{"compound": "half-Heusler VFeSb", "method": "MS2", "volume [Å³/atom]": 15.7}
{"compound": "BaAg2ZrTe4", "space_group": "Cmm2", "system": "+2% uniaxial strain along [100]", "method": "PBE", "volume [Å³/atom]": 35.7}
{"compound": "Cs₆AuCuO₂", "space_group": "P6̄m2", "system": "+1% biaxial strain in the (0001) plane", "method": "MACE-MPA-0 (machine-learned potential)", "energy relative to the unstrained cell [meV/atom]": 0.622, "mean in-plane stress, positive in tension [GPa]": 0.244}
{"compound": "BaPbRu₂O₆", "space_group": "P4/mmm", "method": "PBE", "formation energy [eV/atom]": -1.34}
{"compound": "trigonal Te", "space_group": "P3₁21", "system": "+2.4% biaxial strain in the (0001) plane, other dimensions held", "expt.": "unstrained Te (P3121): band gap = 0.33 eV", "method": "PBE+D3(BJ)", "remark": "doubtful: the gap is so narrow that the bands may be crossed or inverted", "computed band gap [eV]": 0.07}
{"compound": "Sr₂TiRuO₆", "space_group": "P4/mmm", "method": "HSE06", "magnetic moment [μB/atom]": 0.20}
{"compound": "HfSi", "space_group": "Cmmm", "system": "started as Amm2", "expt.": "HfSi (FeB type, Pnma): density = 10.27 g/cm³", "method": "PBE", "density [g/cm³]": 9.715, "mean distance to the nearest neighbour [Å]": 2.723, "lattice constant a [Å]": 3.888, "lattice constant b [Å]": 4.764, "lattice constant c [Å]": 3.812, "shortest distance from Hf to another atom [Å]": 2.723}
{"compound": "TiO2", "space_group": "P3121", "system": "+1% uniaxial strain along [11-20], other dimensions held", "expt.": "unstrained TiO2 (anatase, I41/amd): smallest direct gap = 3.5 eV", "method": "r²SCAN", "computed smallest direct gap [eV]": 3.932}
{"compound": "YSc₄Al₂N₇", "space_group": "I4mm", "system": "-0.8% biaxial strain in the (100) plane", "method": "SevenNet-l3i5 (machine-learned potential)", "energy relative to the unstrained cell [meV/atom]": 1.642, "mean in-plane stress, positive in tension [GPa]": -2.922}
{"compound": "MnFe₃Pd₂Ni₂", "space_group": "P4mm", "method": "PET-OMat-S (machine-learned potential)", "remark": "without LO-TO splitting", "highest zone-center phonon [cm-1]": 261}
{"compound": "SnSi₂CGe₂", "space_group": "Imm2", "system": "-1% biaxial strain in the (001) plane", "method": "PBEsol", "energy relative to the unstrained cell [meV/atom]": 1.825, "mean in-plane stress, positive in tension [GPa]": -1.505}
{"compound": "RuSi₂", "space_group": "Fm3̄m", "method": "RPBE", "density of states at the Fermi level [states/eV per atom]": 0.909}
{"compound": "WGa₂B₂", "space_group": "Imm2", "method": "PET-OMat-S (machine-learned potential)", "lowest optical phonon at the zone centre (negative if imaginary) [cm⁻¹]": 111.6}
{"compound": "GeSi₃", "space_group": "P4̄m2", "method": "GW (G0W0 from PBE)", "computed band gap [eV]": 0.86}
{"compound": "BaCaNb₂O₆", "space_group": "Pmm2", "method": "PBEsol", "volume [Å³/atom]": 13.1}
{"compound": "Al2PSb", "space_group": "R-3m", "method": "LDA", "formation energy [eV/atom]": -0.19}
{"compound": "BeGeAs₂", "space_group": "I4̄2d", "method": "MS2", "hole mass (harmonic mean over directions) [m_e]": 0.209}
{"compound": "PtIr₃GeSi₃", "space_group": "Pm", "system": "+2.4% uniaxial strain along [010]", "method": "r²SCAN", "density of states within about 0.2 eV of the Fermi level [states/eV per atom]": 0.299}
{"compound": "W2Se3S", "system": "sheet, +2.4% biaxial strain in its plane", "method": "GFN1-xTB (tight binding)", "energy relative to the unstrained cell [meV/atom]": 13.44, "mean in-plane stress, positive in tension [N/m]": 2.779}
{"compound": "Sc₃Al₂N₅", "space_group": "R3̄m", "system": "-0.75% uniaxial strain along [11-20]", "method": "PBE", "energy relative to the unstrained cell [meV/atom]": 0.719, "uniaxial stress, positive in tension [GPa]": -2.793}
{"compound": "KMgSb", "space_group": "P4/nmm", "system": "-1.5% biaxial strain in the (110) plane", "method": "LDA", "strain normal to the (110) plane [%]": 0.889}
{"compound": "HfZrSi₂O₈", "space_group": "I4̄m2", "system": "+1.6% biaxial strain in the (001) plane", "method": "PET-MAD-S 1.6 (machine-learned potential)", "volume [Å³/atom]": 11.1}
{"compound": "RuNi", "space_group": "R3̄m", "method": "AM05", "density of states within about 0.2 eV of the Fermi level [states/eV per atom]": 1.404, "mean Fermi velocity [10⁵ m/s]": 3.514}
{"compound": "W₂Mo₂STe₇", "space_group": "Pm", "system": "+2% uniaxial strain along [100]", "method": "LDA", "electron effective mass [m_e]": 0.65}